DFT results

Crystal  Symmetry  System  Method  Remark  Result  experiment
orthorhombic NaSi2N3  Cmc2_1  under uniaxial strain of -0.8% in the [010] direction  PET-OMAD-S (machine-learned potential)  -  energy relative to the unstrained cell 0.568 meV/atom; uniaxial stress, positive in tension -2.157 GPa  -
triclinic lead oxalate (PbC2O4)  P-1  biaxially strained by +1% in the (001) plane  rev-vdW-DF2  -  volume 13.3 Å³/atom  -
tetragonal Fe4AsP  P4mm  biaxially strained by +1.2% in the (001) plane  SevenNet-0 (machine-learned potential)  -  energy relative to the unstrained cell 1.783 meV/atom; mean in-plane stress, positive in tension 1.908 GPa  -
tetragonal MgAu6Zn  P4/mmm  -  PET-OMAD-S (machine-learned potential)  -  formation energy -0.27 eV/atom  -
trigonal CdHgZn2S4  P3m1  4 GPa  r2SCAN+D3(BJ)  -  hole mass (harmonic mean over directions) 0.417 m_e  -
monoclinic Mo2Re2S5Se3  Cm  biaxially strained by +1.2% in the (100) plane  PBE+D3(BJ)  -  lattice constant a 25.15 Å; lattice constant b 3.194 Å; lattice constant c 5.564 Å; density 7.313 g/cm³; mean distance to the nearest neighbour 2.425 Å; shortest distance from Se to its first shell of neighbours 2.505 Å  -
monoclinic SnSi3O8  P2/m  Pm ordering  r²SCAN  -  volume 8.8 Å³/atom  -
monoclinic Al5Co2MnPtNi  Pm  in the unit cell of Fe5Co2MnPtNi  GGA-PBEsol  -  mean distance to the nearest neighbour 2.431 Å; mean distance from the Al site to its first shell of neighbours 2.593 Å  -
WMoS2Se2  -  two-dimensional crystal, under an in-plane biaxial strain of +1.5%  Stillinger-Weber (force field)  -  energy relative to the unstrained cell 5.826 meV/atom; mean in-plane stress, positive in tension 2.014 N/m  -
YNbSe6  -  two-dimensional crystal  GGA-PBE  doubtful  work function 5.66 eV  -
molybdenum trioxide (MoO3)  -  two-dimensional crystal, under an in-plane biaxial strain of +0.8%  TPSS  -  computed band gap 2.11 eV  -
In2AlP2As  P3m1  at 0.5 GPa  GGA-PBE  doubtful  static dielectric constant 13.8  -
rhombohedral AuCu3O2  R-3m  2.5 GPa  r2SCAN+D3(BJ)  -  hole mass (harmonic mean over directions) 0.443 m_e  -
trigonal YLuAl2O6  P-3m1  -  GGA-PBE  -  electron effective mass 0.38 m_e  -
In2GaSe3  -  two-dimensional crystal  HSE06@PBE  -  computed band gap 2.41 eV  -
orthorhombic ZnNiCd2F8  Immm  -  GGA-PBEsol  doubtful  computed band gap 1.27 eV  -
cubic CsO4Cl  -  (001) plane strained biaxially by +2.4%, remaining dimensions unchanged  PET-MAD-S 1.6 (machine-learned potential)  -  energy relative to the unstrained cell 2.607 meV/atom; mean in-plane stress, positive in tension 0.780 GPa  -
triclinic Cd3Br4Cl2  P-1  -  rev-vdW-DF2  -  electron effective mass 0.29 m_e  -
hexagonal Ti2Ga  P6_3/mmc  -  revPBE  -  computed band gap 0.00 eV  -
VMo4Si10  I4/mmm  -  SCAN  -  volume 13.2 Å³/atom  -
AgAlSSe  R3m  +3% biaxial strain in the (0001) plane  PET-OMAD-S+D3(BJ) (machine-learned potential)  -  energy relative to the unstrained cell 12.14 meV/atom; mean in-plane stress, positive in tension 3.224 GPa  -
Li4AgBr5  I4/mmm  -  optB88-vdW  -  electron effective mass 0.38 m_e  -
cubic MoNi2Al  Fm-3m  -  GGA-PBEsol  -  formation energy -0.20 eV/atom  -
orthorhombic Mg6LaPt  Amm2  1.5 GPa  GGA-PBE  -  volume 23.0 Å³/atom  -
rhombohedral Li8MnO6  R-3  2.5 GPa  r²SCAN  -  magnetic moment 0.20 μB/atom  -
KLiH2Te2  Pm  +0.8% uniaxial strain along [001]  HSE06@PBE  -  computed band gap 3.12 eV  -
orthorhombic AgLiTa2O6  Cmmm  in the unit cell of NaLiTa2O6  GGA-PBE  -  mean distance to the nearest neighbour 2.086 Å; mean distance from the Ag site to its 8 nearest neighbours 2.616 Å  -
orthorhombic magnesium orthosilicate (Mg2SiO4)  Pbam  -  MACE-MPA-0 (machine-learned potential)  -  volume 9.1 Å³/atom  Mg2SiO4 (Pnma): volume 10.33 Å³/atom (298 K, diffraction)
B11 TiAg  -  +2.25% strain along the [001] axis, no transverse cell relaxation  GGA-PBEsol  -  mean distance to the nearest neighbour 2.831 Å; shortest distance from Ti to its first shell of neighbours 2.785 Å; longest distance from Ti to its first shell of neighbours 2.931 Å  -
Bi4SeTe5  Cm  -  r²SCAN  doubtful: it includes the strain energy of another functional's geometry  formation energy -0.20 eV/atom  -
monoclinic In5AlP2As4  Pm  -  r²SCAN  doubtful: it includes the strain energy of another functional's geometry  formation energy -0.41 eV/atom  -
willemite-II silicon nitride  -  -  PET-OMat-S (machine-learned potential)  -  volume 9.8 Å³/atom  Si3N4 (P63/m): volume 10.39 Å³/atom (150 K, diffraction)